Compound	Space group	System	Functional	Remark	Result	measured
Cd1 Hg1 I4	P4̄m2	neutral Cd vacancy (V_Cd), periodic cell with 24 atoms	HSE06@PBE	doubtful	computed largest eigenvalue gap in the neighborhood of the Fermi level 1.473 eV	-
Ag1 As1 K2	Cmcm	-	HSE06@PBE	-	computed largest eigenvalue gap in the neighborhood of the Fermi level 1.796 eV; computed energy gap between occupied and unoccupied states 1.796 eV	-
CaSeO4	I41/a	neutral O vacancy, 24-atom cell	HSE06@PBE	-	computed largest eigenvalue gap in the neighborhood of the Fermi level 4.695 eV; computed energy gap between occupied and unoccupied states 4.695 eV	-
Mg2 O4 Zr1	I4̄2d	-	HSE06@PBE	-	computed largest eigenvalue gap in the neighborhood of the Fermi level 5.278 eV; computed energy gap between occupied and unoccupied states 5.278 eV	-
Ga2 In2 S3 Se1	P3m1	Br incorporated on the S sublattice (Br_S) (site 3 of 3), 1 out of 12	r2SCAN+D3(BJ)	-	computed largest eigenvalue gap in the neighborhood of the Fermi level 1.004 eV; computed energy gap between occupied and unoccupied states 0.000 eV	-
MgCo2S4	Fd-3m	-	DFT (PBEsol)	-	computed largest eigenvalue gap in the neighborhood of the Fermi level 0.647 eV; computed energy gap between occupied and unoccupied states 0.647 eV	-
InGaO₃ II	-	-	HSE06@PBE	-	computed largest eigenvalue gap in the neighborhood of the Fermi level 3.169 eV; computed energy gap between occupied and unoccupied states 3.169 eV	InGaO3 (β-Ga2O3 type, C2/m): band gap 3.3 eV (approximate)
MgO	Fm-3m	neutral O interstitial, 54-atom cell	PBE0	-	computed largest eigenvalue gap in the neighborhood of the Fermi level 7.091 eV; computed energy gap between occupied and unoccupied states 7.091 eV	undoped MgO (rock salt, Fm-3m): band gap 7.83 eV
Na2MoO4	I41/amd	-	HSE06@PBE	-	computed largest eigenvalue gap in the neighborhood of the Fermi level 6.290 eV; computed energy gap between occupied and unoccupied states 6.290 eV	Na2MoO4 (Fd-3m): optical gap 4.57 eV (absorption edge from [F(R)hv]^2 plot, UV-Vis diffuse reflectance)
Se2S7	P1	As substituting for Se (site 2 of 2), 25% As	HSE06@PBE	doubtful	computed largest eigenvalue gap in the neighborhood of the Fermi level 0.973 eV	-
O4 Si1 Ti1	I4₁md	vanadium incorporated on the Ti sublattice, dopant: V, 25%	HSE06 hybrid DFT	-	computed largest eigenvalue gap in the neighborhood of the Fermi level 2.950 eV; computed energy gap between occupied and unoccupied states 2.950 eV; total magnetization of the cell 1 μB; largest on-site spin moment 1.015 μB	-
Al4 Ga1 In1 N6	P3m1	-	HSE06@PBE	-	computed largest eigenvalue gap in the neighborhood of the Fermi level 2.614 eV; computed energy gap between occupied and unoccupied states 2.614 eV	-
Al1 In3 N4	P3m1	-	PBE+rVV10L	-	computed largest eigenvalue gap in the neighborhood of the Fermi level 0.324 eV; computed energy gap between occupied and unoccupied states 0.324 eV	-
C2 Hf1 Si1	R3m	-	PBEsol0	-	computed largest eigenvalue gap in the neighborhood of the Fermi level 2.714 eV; computed energy gap between occupied and unoccupied states 2.714 eV	-
Al1 In1 N4 Sc2	R3̄m	neutral Sc antisite on the In site (Sc_In), periodic cell with 32 atoms	HSE06 hybrid DFT	-	computed largest eigenvalue gap in the neighborhood of the Fermi level 2.333 eV; computed energy gap between occupied and unoccupied states 2.333 eV	-
Ga1 In3 S1 Se3	P3m1	Br incorporated on the Se sublattice (Br_Se) (site 2 of 3), at a (0001) biaxial strain of -1.5% (ordered structure's axes), site fraction 1/12	revTPSS	doubtful: the moment doesn't fit the electron count, so bands are partly filled on this k-mesh	computed largest eigenvalue gap in the neighborhood of the Fermi level 0.685 eV; computed energy gap between occupied and unoccupied states 0.000 eV	-